DFT results

We ran HSE06 on barium tetraborate (BaB₄O₇) in R32, #155 and found that its calculated energy band gap is 6.2 eV.
We ran HSE06 on GeSeS in Pmmn and found that its calculated energy band gap is 0.9 eV.
We ran HSE06 on Cs₂Mg₂(SO₄)₃ in P2₁3, #198 and found that its calculated energy band gap is 7.8 eV.
We ran r2SCAN on CuSi₂N₃ in Cmc2₁, #36 and found that its calculated energy band gap is 2.1 eV.
We ran an optimally tuned hybrid on Nd₂PdPtO₅ in P2/m, #10 (remark: 4f levels left out) and found that its calculated energy band gap is 2.8 eV.
When germanium arsenide (GeAs) in Pbam, #55 is calculated with HSE06, the calculated energy band gap is 1.6 eV. As measured, GeAs (monoclinic layered, C2/m) has a band gap of 0.8 eV (single crystal, 77 K, scanning tunnelling spectroscopy).
When gadolinium oxytelluride (Gd₂O₂Te) in I4/mmm, #139 is calculated with r2SCAN, the calculated energy band gap is 1.8 eV.
We ran HSE06 on Cd₂ZnBe₇Te₁₀ in P1, #1 and found that its calculated energy band gap is 2.8 eV.
We ran HSE06 on Be₂SiC₂ in P6₃mc, #186 and found that its calculated energy band gap is 1.2 eV.
When Ta₃Ru₅ in Pbam, #55 is calculated with r2SCAN, the calculated energy band gap is 0.0 eV.
When ordered Hg₀.₂₅Cd₀.₇₅Se in I4̄2m, #121 is calculated with HSE06, the calculated energy band gap is 1.1 eV.
We ran HSE06 on InTaS3 in Pnma and found that its calculated energy band gap is 0.2 eV.
When Hf2Ti3GeO12 in Cmm2 is calculated with HSE06, the calculated energy band gap is 3.7 eV.
When Pb₄MgSe₅ in I4/m, #87 is calculated with HSE06, the calculated energy band gap is 1.3 eV.
When InGa₅N₆ in P4̄m2, #115 is calculated with HSE06, the calculated energy band gap is 2.3 eV.
When BaSrB4C4 in I422 is calculated with DD-r²SCANH with spin-orbit coupling, the calculated energy band gap is 0.6 eV.
When Co₂Ge₃Te₃ in R3̄, #148 is calculated with HSE06, the calculated energy band gap is 0.8 eV.
We ran DD-RSH-CAM with spin-orbit coupling on Cd₂Ge₂Te₃Se in R3m, #160 and found that its calculated energy band gap is 1.3 eV.
When Nb₂V₄O₉ in Pbcn, #60 is calculated with r²SCAN+U, the calculated energy band gap is 1.1 eV.
When ZnSn₃O₄ in Fm3̄m, #225 is calculated with HSE06, the calculated energy band gap is 1.1 eV.
When scandium monoxide (ScO) in P6₃/mmc, #194 is calculated with PBEsol, the calculated energy band gap is 0.0 eV.
We ran r2SCAN on luzonite-type In₀.₂₅Ga₀.₇₅As and found that its calculated energy band gap is 0.6 eV. Experiment gives In0.25Ga0.75As (alloy, F-43m) a band gap of 1.18 eV (film, strained on GaAs, optical measurement).
When wurtzite lithium fluoride is calculated with r²SCANh, the calculated energy band gap is 9.7 eV. Experiment gives LiF (Fm-3m) a band gap of 14.0 eV (approximate value).
When ordered CdTe₀.₈₇₅Se₀.₁₂₅ in F4̄3m, #216 is calculated with HSE06, the calculated energy band gap is 1.4 eV.
When BaSr₆PbBe₄Ti₇O₂₆ in Cm, #8 is calculated with HSE06, the calculated energy band gap is 3.2 eV.
We ran GW (G0W0 from r²SCAN) on KBC₅ in P6̄m2, #187 and found that its calculated energy band gap is 0.8 eV.
When Lu₄V₃IrB₁₆ in Pm, #6 is calculated with HSE06, the calculated energy band gap is 0.0 eV.
We ran HSE06 on BaXeF₈ in P422, #89 and found that its calculated energy band gap is 4.5 eV.
When Sr₂YbMgSi₂O₈ in P2₁/c, #14 is calculated with HSE06, the calculated energy band gap is 2.9 eV.
We ran HSE06 on BaSr₃Si₂O₈ in P2₁, #4 and found that its calculated energy band gap is 6.4 eV.
When AgGaTeS in Pna21 is calculated with HSE06, the calculated energy band gap is 1.6 eV.
We ran revTPSS on Ge₇AsTe₆ in R3̄, #148 and found that its calculated energy band gap is 0.0 eV.